First-principles data

TiSiN2O (Cm) by PBE0 => computed VBM–CBM gap 4.20 eV
B2 AuZn (Pm-3m) by MS2 => computed VBM–CBM gap 0.00 eV; vs measured: band gap = 0 eV (CsCl type, a metal, no gap)
Sn3S5Se, atomically thin sheet by DFT-PBEsol => computed VBM–CBM gap 1.11 eV
Hf4CN3 (C2/m), -3% (001) biaxial strain by DFT-PBE => computed VBM–CBM gap 0.00 eV
WMoSe4 (P-6m2) by hybrid DFT (HSE06) => computed VBM–CBM gap 1.23 eV; vs measured: Mo0.5W0.5Se2 (monolayer, P63/mmc): optical gap = 1.57 eV (monolayer, 300 K, photoluminescence)
In3Al2AsSb4 (R3m) by LAK (remark: doubtful: the gap is so narrow that the bands may be crossed or inverted) => computed VBM–CBM gap 0.12 eV
cubic ZrO2 (Fm-3m), at 4 GPa by hybrid DFT (HSE06) => computed VBM–CBM gap 5.14 eV; vs measured: ZrO2 (cubic fluorite, Fm-3m) at ambient pressure: band gap = 5.8 eV (indirect)
ZnSO4 (Pnma) by HSE03 => computed VBM–CBM gap 5.56 eV
ordered ZnS0.5Se0.5 (R3m) by DFT (LDA) => computed VBM–CBM gap 1.30 eV
ordered ZrSe0.75S0.25 (Pm-3m) by PW91 => computed VBM–CBM gap 0.00 eV
CdP2 (I4122), [110]–[001] shear strain: +4.5% by GLLB-SC => computed VBM–CBM gap 1.13 eV; vs measured: unstrained CdP2 (phase not stated): band gap = 2.02 eV
Mn5Si3 (P63/mcm), +1% uniaxial strain along [11-20] by DFT-PBEsol => computed VBM–CBM gap 0.00 eV; vs measured: unstrained Mn5Si3 (P63/mcm): band gap = 0 eV (metallic, no gap)